First-principles data

| Formula | Space group | System | Functional | Result | experiment |
|---|---|---|---|---|---|
| Sc2SnSb2S8 | C2/m | - | HSE06+D3 | volume 24.2 Å3/atom | - |
| MgSe | P-43m | - | r²SCAN+rVV10 | bulk modulus B0 25 GPa | MgSe (Fm-3m): bulk modulus = 62.8 GPa (powder, energy-dispersive X-ray diffraction under pressure) |
| InMo3F12 | P21/c | (001) surface | DFT (r2SCAN) | surface energy per unit area 1.08 J/m2 | - |
| HfNi4As4 (hafnium nickel arsenide) | P2_1/m | - | r²SCAN+rVV10 | D_calc 8.81 g cm⁻³; energy above the lowest-energy combination of other phases 156 meV atom⁻¹; atomization energy per atom 4.66 eV/atom; Fermi-level density of states 0.40 per eV per atom | - |
| B3C4Y4 | P-1 | - | r²SCAN+rVV10 | formation energy from the elements -0.63 eV/atom | - |
| Ba2O3 | C2/m | - | DFT (r2SCAN) | formation energy from the elements -2.35 eV/atom | - |
| ordered Rb0.5K0.5AgNO3F | Imm2 | - | DFT (r2SCAN) | computed smallest direct band-gap energy Eg,dir 2.45 eV | - |
| Cu2Co3SnS8 | R-3m | - | r²SCAN+rVV10 | magnetic moment 0.00 Bohr magnetons per atom | - |
| YScAl2O6 (yttrium scandium aluminum oxide) | I4_1/a | - | DFT (r2SCAN) | volume 11.0 Å3/atom | - |
| ordered Cs0.25K0.5Li0.25Ge0.75Si0.25 | Pnma | (001) facet | DFT (r2SCAN) | ionization potential 2.31 eV | - |
| Gd3TiO6 (gadolinium titanium oxide) | Ia-3 | - | r²SCAN+U | volume 14.5 Å3/atom | - |
| h-MnO3Sc | - | - | r²SCAN+U | volume 11.0 Å3/atom | - |
| Ti2FeB6 (titanium iron boride) | P6/mmm | - | DFT (r2SCAN) | G 217 GPa; Young's modulus E 506 GPa | - |
| corundum-type Co2O3 | - | (01-12) facet, spin-restricted | DFT (r2SCAN) | surface energy per unit area 1.82 J/m2 | - |
| Ti7V17O56 | P-1 | - | r²SCAN+U | G 37 GPa; Young's modulus E 69 GPa | - |
| Cu2Ga2O5 (copper gallium oxide) | Pna2_1 | - | DFT (r2SCAN) | magnetic moment 0.00 Bohr magnetons per atom | - |
| Sc3RhB2 (scandium rhodium boride) | Pmmm | - | DFT (r2SCAN) | D_calc 4.90 g cm⁻³; energy above the lowest-energy combination of other phases 59 meV atom⁻¹; atomization energy per atom 5.75 eV/atom; Fermi-level density of states 0.38 per eV per atom | - |
| Ru2O5 (ruthenium oxide) | C2/c | - | DFT (r2SCAN) | G 97 GPa; Young's modulus E 245 GPa | - |
| ScSiTe3 | R-3 | - | r²SCAN+rVV10 | volume 30.5 Å3/atom | - |
| Li5Cd2In2Bi5 | C2/m | (11-1) surface | r²SCAN+rVV10 | surface energy per unit area 0.36 J/m2 | - |
| Bi3GaSe6 (bismuth gallium selenide) | P2_1/m | - | r²SCAN+rVV10 | volume 28.8 Å3/atom | - |
| Sr3Fe2O5F2 | I4/mmm | - | hybrid DFT (HSE06) | computed bandgap energy 3.65 eV | - |
| LiScO2 (lithium scandium oxide) | I4_1/amd | - | hybrid DFT (HSE06) | computed smallest direct band-gap energy Eg,dir 5.86 eV; D_calc 3.43 g cm⁻³; energy above the lowest-energy combination of other phases -62 meV atom⁻¹ | - |
| AsO4V | P2_1/c | - | a test of r²SCAN+U's magnetic order (no splitting calculated) | mean AM spin splitting at the HSE06 level 0.000 eV | - |